When ordered Ga0.2Al0.8N in I-4 is calculated with r²SCAN, the calculated band gap is 3.96 eV.
When Na3MgTaO5 in P-1 is calculated with the RPA on the volume (on PBEsol's orbitals), the volume by the RPA is 11.34 Å³ per atom.
When CoCrCuH4Ni in Cm is calculated with r²SCAN, the shear modulus is 51 GPa and the Young's modulus is 137 GPa.
When Al9Mn2 in P21/c is calculated with r²SCAN, the energy of formation is -0.13 eV/atom.
When GeSc2Y in Pnma is calculated with r²SCAN, the volume is 23.8 Å³/atom.
We ran HSE06 on AcAs in Pm-3m and found that its calculated band gap is 0.00 eV.
When B2F3O3Sb in Cm is calculated with r2SCAN+rVV10, the density is 4.27 g/cm³, the energy above competing phases is 51 meV/atom and the cohesive energy is 5.46 eV/atom.
We ran r²SCAN on TiCo2Be in R-3m and found that its shear modulus is 62 GPa and its Young's modulus is 165 GPa.
We ran r²SCAN on a (21-31)-oriented surface of B12Be5 in R3m and found that its surface energy is 1.89 J/m2.
When Ga2NiS5Sc in R3m is calculated with r2SCAN+rVV10, the largest atomic moment is 0.87 μB, the magnetisation is 0.00 T, the size of the spin polarisation at Fermi level is 0.00 % and the lead of parallel spins over the best other order is -11 meV per magnetic atom.
When rhombohedral tetraaluminium tricarbide is calculated with r2SCAN+rVV10, the volume is 11.4 Å³/atom. As measured, it has a volume of 11.42 Å³/atom (diffraction).
When Ge3Nb4 in P63/mcm is calculated with r²SCAN, the energy of formation is -0.47 eV/atom.
We ran r2SCAN+rVV10 on AlO5W in Pmm2 and found that its density is 5.76 g/cm³, its energy above competing phases is 159 meV/atom and its cohesive energy is 6.15 eV/atom.
When Ni2O4Sn in Fd-3m is calculated with r²SCAN, the net moment is 0.00 μB/atom.
When a (111)-oriented surface of AgNiPd2 in P4/mmm is calculated with r²SCAN, the surface energy is 1.29 J/m2.
When SiY2 in I4/mmm is calculated with r²SCAN, the volume is 25.4 Å³/atom.
When CsMnSe2 in I-4m2 is calculated with r²SCAN, the bulk modulus is 28 GPa.
When Be2GeO4 in I-42d is calculated with r²SCAN, the calculated band gap is 4.74 eV.
We ran r²SCAN on Al2CMo3 in P4132 and found that its shear modulus is 91 GPa and its Young's modulus is 240 GPa.
When a (510)-oriented surface of Se3SiSn in Ibam is calculated with r2SCAN+rVV10, the surface energy is 0.15 J/m2.
When BiO5RhZn2 in Pmc21 is calculated with r2SCAN+rVV10, the net moment is 0.00 μB/atom.
We ran r2SCAN+rVV10 on CuMo2PtS6 in C2/m and found that its density is 6.14 g/cm³, its energy above competing phases is 42 meV/atom, its cohesive energy is 4.79 eV/atom and its states at Fermi level is 0.27 per eV per atom.
When IrMo3Te5 in C2/m is calculated with r2SCAN+rVV10 (remark: the magnetic order is undecided), the net moment is 0.03 μB/atom.
We ran r2SCAN+U+rVV10 on B4Fe3InO16Pb4 in P-1 and found that its density is 6.55 g/cm³ and its energy above competing phases is 7 meV/atom.